Simulation summary

PBEsol+U predicts that Y3Fe5O12 (space group Ia-3d) (remark: of the electrons alone, at long wavelengths, on the crystal relaxed again in that, with a U of 3.5 eV on Fe) has a refractive index (RI) of 2.43 and an optical birefringence of 0.000. Experiment gives Y3Fe5O12 (Ia-3d) a refractive index of 2.22 (single crystal, at 1153 nm).

r2SCAN0 gives columbite MgNb2O6 (remark: of the electrons alone, at long wavelengths) a refractive index (RI) of 2.03 and an optical birefringence of 0.158.

GGA-PBE gives t-ZrO2 (remark: of the electrons alone, at long wavelengths) a refractive index (RI) of 2.34 and an optical birefringence of 0.159. Experiment gives ZrO2 (baddeleyite, P21/c) a size of the birefringence of 0.07 (single crystal, at 589 nm). Experiment gives ZrO2 (tetragonal, P42/nmc) a refractive index of 2.05 (film, visible region, approximate).

r2SCAN0 predicts that BiTeI (space group P3m1) (remark: of the electrons alone, at long wavelengths) has a refractive index (RI) of 2.97 and an optical birefringence of 0.885.

HSE gives zinc-blende CuI (lattice parameters and atomic positions from r2SCAN+rVV10) (remark: on the structure from r²SCAN+rVV10, of the electrons alone, at long wavelengths) a refractive index (RI) of 2.26 and an optical birefringence of 0.000. Experiment gives it a refractive index of 2.32 (at 632 nm).

r2SCAN with independent particles and HSE06's gap, at long wavelengths predicts that bromargyrite (AgBr) (r²SCAN-relaxed geometry) has a refractive index (RI) of 2.24 and an optical birefringence of 0.000. As measured, AgBr (Fm-3m) has a refractive index of 2.2 (mid-IR optics).

GGA-PBE predicts that Bi2ZnB2O7 (space group Pba2) (remark: of the electrons alone, at long wavelengths) has a refractive index (RI) of 2.14 and an optical birefringence of 0.0812.

r2SCAN+rVV10 with independent particles and r2SCAN+rVV10's gap, at 589 nm predicts that rock-salt KBr (space group Fm-3m) (on the r2SCAN+rVV10 structure) has a refractive index (RI) of 1.67 and an optical birefringence of 0.000. In experiments on KBr (Fm-3m), the refractive index is 1.5599 (at 589.3 nm, 293 K).

B3LYP predicts that BaCuB2O5 (space group C2) (remark: of the electrons alone, at long wavelengths) has a refractive index (RI) of 1.71 and an optical birefringence of 0.214.

RPBE gives KCl (remark: of the electrons alone, at long wavelengths) a refractive index (RI) of 1.47 and an optical birefringence of 0.000. Measurements on KCl (Fm-3m) find a refractive index of 1.49 (at 1064 nm).

HSE predicts that BaY2CuO5 (space group Pnma) (lattice parameters and atomic positions from r2SCAN+rVV10) (remark: on the structure from r²SCAN+rVV10, of the electrons alone, at long wavelengths) has a refractive index (RI) of 2.05 and an optical birefringence of 0.0542.

HSEsol predicts that rutile MnF2 (remark: of the electrons alone, at long wavelengths) has a refractive index (RI) of 1.53 and an optical birefringence of 0.0265. When it is measured, the refractive index is 1.476 (rutile, single crystal) and the size of the birefringence is 0.029 (at 632 nm).

r2SCAN0 gives wolframite-type MgMoO4 (space group P2/c) (remark: of the electrons alone, at long wavelengths) a refractive index (RI) of 2.01 and an optical birefringence of 0.209. Experiment gives MgMoO4 (C2/m) a refractive index of 1.83 (powder, at 589 nm, middle principal value, grain immersion in white light).

r2SCANh gives cubic double perovskite Ba2MgWO6 (remark: of the electrons alone, at long wavelengths) a refractive index (RI) of 2.02 and an optical birefringence of 0.000.

GGA-PBEsol gives LiGdF4 (space group I41/a) (remark: of the electrons alone, at long wavelengths) a refractive index (RI) of 1.57 and an optical birefringence of 0.0471.

HSE predicts that siderite (FeCO3) (space group R-3c) (on the r2SCAN+D3 structure) (remark: on the structure from r²SCAN+D3, of the electrons alone, at long wavelengths) has a refractive index (RI) of 1.80 and an optical birefringence of 0.227. In the lab, it shows a refractive index of 1.79 (siderite, at 589 nm, mean of principal indices) and a size of the birefringence of 0.242 (siderite, at 589 nm, uniaxial negative).